Computed values

Within DFT (PBEsol), MoSi in Cmcm is found to have an electron-phonon interaction constant lambda of 0.250 and an electronic mean free path at room temperature of 8.335 nm.
Within SevenNet-0 (machine-learned potential), ordered Sn0.25Si0.375Ge0.375 in Pm, No. 6 (+2% uniaxial strain along [001]) is found to have a softest optical mode frequency at q = 0 (negative if unstable) of 51.49 cm^-1.
calcium pyrovanadate in C2/m, No. 12 was studied in r2SCAN meta-GGA, where its ε(0) equals 8.9.
Within MACE-MPA-0+D3(BJ) (machine-learned potential), LiCl3 in R-3m, No. 166 is found to have a cell volume per atom of 22.7 Å3/atom.
CaLaPdGa in F-43m was studied in DFT-LDA, where its D(E) averaged from about 0.2 eV below to about 0.2 eV above E_F equals 0.706 states/eV per atom and its average electron speed at the Fermi level equals 4.154 10⁵ m/s.
Within SevenNet-l3i5 (machine-learned potential), Ba4AsBiO in I4mm, No. 107 is found to have a ΔE_f of -1.50 eV per atom.
ZrVAs2 in P63mc, No. 186 (on the lattice of ZrTiAs2) was studied in AM05, where its net magnetic moment μ equals 0.34 μB per atom.
KRbCa2AsSb in P4mm was studied in r2SCAN meta-GGA, where its cell volume per atom equals 37.2 Å3/atom.
LuMn2Si2 in I4/mmm was studied in r2SCAN meta-GGA (remark: doubtful), where its ΔE_f equals -0.62 eV per atom.
Within MEAM (force field), MnCo in Pm-3m, No. 221 (+3.6% biaxial strain in the (110) plane, other dimensions held) (remark: without LO-TO splitting) is found to have a highest phonon wavenumber at q = 0 (without LO–TO splitting) of 217 cm^-1.
TaV3Si2C2 in P3m1, No. 156 was studied in HSE06 hybrid DFT, where its calculated energy gap equals 0.00 eV.
Mg3BAsO3 in P63/mmc, No. 194 was studied in SOGGA, where its electron effective mass m* equals 0.10 m_0.
Ti2ZrZn3 in P4/mmm was studied in r2SCAN meta-GGA, where its cell volume per atom equals 16.2 Å3/atom.
CaMg2Ni2 in I4/mmm, No. 139 was studied in MACE-MPA-0 (machine-learned potential), where its elastic modulus C44 equals 26.92 GPa, its Poisson's ratio ν_H in the Hill approximation equals 0.301, its longitudinal wave speed c_L in a polycrystal equals 5.053 km/s, its transverse acoustic velocity v_T in polycrystalline form equals 2.696 km/s and its θ_D from elastic constants equals 333.7 K.
Within DFT (PBEsol), ordered Hf0.5Ti1.5Si in P-3m1, No. 164 (remark: without LO-TO splitting) is found to have a highest phonon wavenumber at q = 0 (without LO–TO splitting) of 359 cm^-1.
ordered ScSe0.5Te0.5 in P63/mmc, No. 194 was studied in HSE06 hybrid DFT, where its cell volume per atom equals 22.9 Å3/atom.
Within r2SCAN meta-GGA, SrPdBi2O6 in R3, No. 146 is found to have an electron effective mass m* of 1.17 m_0.
PtNi3Al4 in Cmmm, No. 65 was studied in DFT (PBEsol), where its cell volume per atom equals 12.4 Å3/atom.
Within rev-vdW-DF2, BaSrV2O7 in C2, No. 5 is found to have a directionally averaged hole effective mass (harmonic mean) of 3.088 m_0.
Within DFT (PBEsol), ZrAuGa in F-43m, No. 216 is found to have an electron effective mass m* of 0.37 m_0.
Within r2SCAN meta-GGA, ordered Ga0.375Al0.625N in P3m1, No. 156 is found to have a softest optical mode frequency at q = 0 (negative if unstable) of 75.37 cm^-1, a mean κ_lat (T = 300 K) of 142.1 W m-1 K-1, a basal-plane (⊥ c) lattice thermal conductivity at room temperature of 176.5 W m-1 K-1, a c-axis component of the lattice thermal conductivity tensor at room temperature of 73.36 W m-1 K-1 and a directionally averaged lattice thermal conductivity at room temperature without isotope scattering of 149.9 W m-1 K-1.
Within r2SCAN meta-GGA, Zr2S in P-3m1, No. 164 is found to have a θ_D from elastic constants of 368.5 K.
Al4NP2As in Pmm2, No. 25 (-1% uniaxial strain along [001]) was studied in DFT (PBEsol) (remark: doubtful), where its ε(0) equals 13.0.
HfAuNiCu in Pmmm, No. 47 was studied in DFT (PBEsol), where its softest optical mode frequency at q = 0 (negative if unstable) equals 47.93 cm^-1.
Within LAK, BaPt in R-3m, No. 166 is found to have a cell volume per atom of 39.9 Å3/atom. Experimentally, BaPt (P63/mmc) has a volume of 30.01 Å³/atom (293 K, diffraction).
Within PET-OMat-S (machine-learned potential), CdSiN2 in I-4m2, No. 119 is found to have a cell volume per atom of 20.3 Å3/atom.
KNa2As in Fm-3m, No. 225 was studied in r2SCAN meta-GGA, where its electron effective mass m* equals 0.13 m_0.
CoNiCuAl3 in P3m1 (-0.8% biaxial strain in the (11-20) plane) was studied in DFT (PBEsol), where its calculated energy gap equals 0.00 eV.
PdPbF6 in R-3m, No. 166 was studied in PBEsol+DMFT, where its largest paramagnetic-state d-shell local moment at long times equals 0.055 μB and its largest equal-time local magnetic moment of any d shell equals 1.019 μB.
AlNiP in P63/mmc (on the lattice of MgNiP) was studied in MS-B86bl, where its net magnetic moment μ equals 0.00 μB per atom.
CsKNaSb in P-3m1, No. 164 (-3% uniaxial strain along [11-20]) was studied in HSE06 hybrid DFT, where its softest optical mode frequency at q = 0 (negative if unstable) equals 33.30 cm^-1.
Cu2SnSTe2 in Cmc21, No. 36 was studied in HSE06 hybrid DFT, where its cell volume per atom equals 25.9 Å3/atom.